First-principles data

## Hf2O8SiTi (No. 35), (100) biaxial strain, ε = +1%
PET-OMat-S (machine-learned potential) results
mean atomic volume: 11.1 Å^3/atom

## CaClNSr (No. 160), (0001) biaxial strain, ε = +3.6%
DFT-PBE results
mean atomic volume: 22.5 Å^3/atom

## CaNbO2S (P4/mmm)
MACE-MPA-0 (machine-learned potential) results
mean atomic volume: 16.1 Å^3/atom

## B1 indium nitride
r²SCAN+rVV10 results
mean atomic volume: 12.5 Å^3/atom
lab value: InN (P63mc): volume = 15.39 Å³/atom (diffraction)

## AlB3N4 (R3m), at 4.5 GPa
MACE-MPA-0 (machine-learned potential) results
mean atomic volume: 7.0 Å^3/atom

## HgS (P63mc)
PET-MAD-S 1.6 (machine-learned potential) results
mean atomic volume: 26.1 Å^3/atom
lab value: HgS (F-43m): volume = 25.05 Å³/atom (diffraction)

## Ga5Al3As2Sb6 (Pm), +2.4% uniaxial strain along [010]
PET-OMat-S+D3(BJ) (machine-learned potential) results
mean atomic volume: 27.7 Å^3/atom

## Ni2O3Pb (No. 65), P = 4 GPa
DFT-PBEsol results
remark: doubtful
mean atomic volume: 12.7 Å^3/atom

## BMgNaO3 (No. 15)
DFT-PBEsol results
mean atomic volume: 10.1 Å^3/atom
lab value: volume = 10.02 Å³/atom (295 K, diffraction)

## B7Er5Fe2 (No. 65)
DFT-PBE results
mean atomic volume: 15.1 Å^3/atom

## chalcopyrite CdGeP2 (I-42d)
SevenNet-l3i5 (machine-learned potential) results
mean atomic volume: 23.2 Å^3/atom
lab value: volume = 22.15 Å³/atom (diffraction)

## ordered W0.5Mo0.5O3 (No. 99), P = 4.5 GPa
DFT-PBE results
mean atomic volume: 13.9 Å^3/atom

## ordered GaTe0.5S0.5 (No. 166)
DFT-r2SCAN results
mean atomic volume: 21.5 Å^3/atom

## CuPdSn2 (No. 58)
SevenNet-0 (machine-learned potential) results
mean atomic volume: 20.1 Å^3/atom

## YSc2InN4 (Pmm2), +2% biaxial strain in the (001) plane
PET-OMAD-S (machine-learned potential) results
mean atomic volume: 12.7 Å^3/atom

## Fe2GaN3 (No. 44), (100) biaxial strain, ε = -1.2%
SevenNet-0 (machine-learned potential) results
mean atomic volume: 10.3 Å^3/atom

## barium disulfide (BaS2) (No. 15)
DFT-PBE results
mean atomic volume: 30.0 Å^3/atom
lab value: volume = 29.04 Å³/atom (diffraction)

## TaSSe (R3m)
optB88-vdW results
mean atomic volume: 21.2 Å^3/atom

## MoSi6W2 (No. 12), +1.2% strain applied along the [001] axis
DFT-PBE results
mean atomic volume: 13.8 Å^3/atom

## Cu2SnTe3 (No. 9)
PET-OMat-S (machine-learned potential) results
mean atomic volume: 29.4 Å^3/atom

## Nb2Se5 (No. 139), P = 6 GPa
CHGNet 0.3.0 (machine-learned potential) results
mean atomic volume: 26.3 Å^3/atom

## BMo3 (No. 63)
MACE-MPA-0 (machine-learned potential) results
mean atomic volume: 13.1 Å^3/atom

## yellow thallium iodide
rev-vdW-DF2 results
mean atomic volume: 39.0 Å^3/atom
lab value: volume = 38.86 Å³/atom (diffraction)

## magnesium telluride (MgTe) (No. 186), +2% strain applied along the [11-20] axis
DFT-PBEsol results
mean atomic volume: 33.6 Å^3/atom

## zirconium nitride (ZrN) (No. 187)
WC results
mean atomic volume: 12.2 Å^3/atom
lab value: ZrN (Fm-3m): volume = 11.99 Å³/atom (diffraction)

## Sr2CaHf2O7 (I4mm), at 4.5 GPa
DFT-PBE results
mean atomic volume: 14.2 Å^3/atom

## MoN2Zr (No. 187)
DFT-PBEsol results
mean atomic volume: 10.9 Å^3/atom

## BaS2Sn (No. 166)
DFT-PBE results
mean atomic volume: 29.6 Å^3/atom
lab value: BaS2Sn (P21/c): volume = 28.57 Å³/atom (diffraction)

## N2WZr (No. 164)
DFT-PBE results
mean atomic volume: 11.2 Å^3/atom

## As4B3In2N (No. 160)
r²SCAN+rVV10 results
mean atomic volume: 16.2 Å^3/atom

## Mg5O6Zn (No. 12)
MACE-MPA-0 (machine-learned potential) results
mean atomic volume: 9.7 Å^3/atom

## Al8Mn4Y (No. 139)
DFT-PBE results
mean atomic volume: 15.1 Å^3/atom